Simulation summary

BN (boron nitride) [#216] was studied in SevenNet-0+D3(BJ) (machine-learned potential) (remark: without LO-TO splitting), where its ω_max(Γ) equals 815 cm⁻¹. As measured, it has a highest zone-centre phonon of 1054 cm⁻¹.